First-principles data

BiGaMg₂O₆ [R3] | DFT-PBEsol | elastic Debye temperature: 524.5 K
Nb₂Ru₃Sc [P4/mmm] | DFT (LDA) (remark: doubtful: it includes the strain energy of another functional's geometry) | formation energy: -0.39 eV per atom
cadmium sulphide [P4₂/mnm] | Stillinger-Weber (force field) | volume: 27.3 Å³ per atom [expt.: CdS (F-43m): volume = 24.81 Å³/atom (diffraction)]
F₆GaTa [Fm3̄m] | DFT-r2SCAN | volume: 23.2 Å³ per atom